DFT results

Within PBEsol, CuAl₃ (space group No. 129) (on the lattice of AgAl3) is found to have a density of electronic states g(E) within roughly 0.2 eV on either side of the Fermi level of 0.363 states/eV per atom. Within PBEsol, Hf2O (space group P-3m1) is found to have a basal-plane ρλ of 25.38 10⁻¹⁶ Ω m² and a c-axis resistivity–mean free path product of 10.79 10⁻¹⁶ Ω m². Within r²SCAN, MgAs₄ (space group No. 14) is found to have a volume of 23.4 Å³ per atom. When MgAs4 (P41212) is measured, the volume is 22.91 Å³/atom (diffraction). Within PET-OMat-S (machine-learned potential), Mg2Hg5Te7 (space group R3m) is found to have an enthalpy of formation of -0.36 eV/atom. Within HSE06, AgZrZn2 (space group Amm2) is found to have a computed bandgap of 0.00 eV. Within PET-OMat-S (machine-learned potential), Ni6TaSb (space group Cmmm) (remark: without LO-TO splitting) is found to have an ω_max(Γ) of 260 cm^-1. Ru₃Ir (space group No. 194) was studied in OFR2, where its density of electronic states g(E) within roughly 0.2 eV on either side of the Fermi level equals 0.864 states/eV per atom. Sr2BrCl3 (space group P-4m2) was studied in PET-OMAD-S (machine-learned potential), where its bulk modulus equals 35 GPa. Within optB88-vdW, Sc₂PN (space group No. 123) (at 3 GPa) is found to have a density of electronic states g(E) within roughly 0.2 eV on either side of the Fermi level of 0.075 states/eV per atom. Within r²SCAN, lutetium hafnate (space group No. 12) (on the lattice of La2Hf2O7) is found to have a wavenumber of the lowest-lying optical phonon at the Brillouin zone centre (negative if imaginary) of 75.59 cm^-1. AgInAu₂Sn₂ (space group No. 160) was studied in HSE06, where its volume equals 23.4 Å³ per atom. B₂Al₂PAs₃ (space group No. 8) was studied in PET-OMat-S+D3(BJ) (machine-learned potential), where its θD from the mean sound velocity equals 510.3 K. FeRu₂Co₃Ga₆ (space group No. 12) was studied in SevenNet-l3i5 (machine-learned potential), where its bulk modulus equals 166 GPa. Within HSE06, Rb₂AlH₅ (space group No. 123) is found to have a volume of 17.4 Å³ per atom. Within HSE06, Ag₂HgCl₂Br₂ (space group No. 5) is found to have a computed bandgap of 2.65 eV. L12 FePt₃ (+1.6% biaxial strain in the (001) plane, other dimensions held) was studied in r2SCAN+rVV10 (remark: not the ground state), where its density of electronic states g(E) within roughly 0.2 eV on either side of the Fermi level equals 0.750 states/eV per atom, its mean carrier speed at the Fermi energy equals 4.133 10⁵ m/s, its electron spin polarization in an energy window around EF equals -25.76 % and its largest atomic spin magnetic moment equals 3.547 μB. As measured, unstrained FePt3 (Pm-3m) has an ordered moment of 3.3 μB (for Fe, neutron diffraction). Within SevenNet-0 (machine-learned potential), Sc₂CS (space group No. 160) (+1% biaxial strain in the (0001) plane) is found to have an E_strained − E_unstrained of 2.277 meV/atom and a mean biaxial stress (tension positive) of 2.353 GPa. Within PBEsol, Ti₆Nb₄CoPd (space group No. 139) is found to have a density of electronic states g(E) within roughly 0.4 eV on either side of the Fermi level of 1.258 states/eV per atom, a largest normal-mode wavenumber at the simulation cell's Brillouin-zone center of 271.6 cm^-1 and a ΔE_mix vs. P4/mmm Ti₃Nb₂Pd and P4/mmm Ti₃Nb₂Co of 17.12 meV/atom. TiPdAl (space group No. 194) was studied in HISS, where its volume equals 15.1 Å³ per atom. B2 TiCo (space group No. 221) was studied in r²SCAN, where its volume equals 13.3 Å³ per atom. Within HSE06, chromium diarsenide (space group No. 12) (+3% uniaxial strain along [001]) is found to have a volume of 14.9 Å³ per atom. Within r2SCAN+D3(BJ)-ATM, KSrRhF₆ (space group No. 149) (+1.5% biaxial strain in the (11-20) plane) is found to have a volume of 16.6 Å³ per atom. Within HSE06, MgCd3HgSeTe4 (space group Cm) is found to have an enthalpy of formation of -0.64 eV/atom. Mg3Zn4S5Se2 (space group R3m) was studied in rev-vdW-DF2 (remark: doubtful: it includes the strain energy of another functional's geometry), where its enthalpy of formation equals -1.04 eV/atom.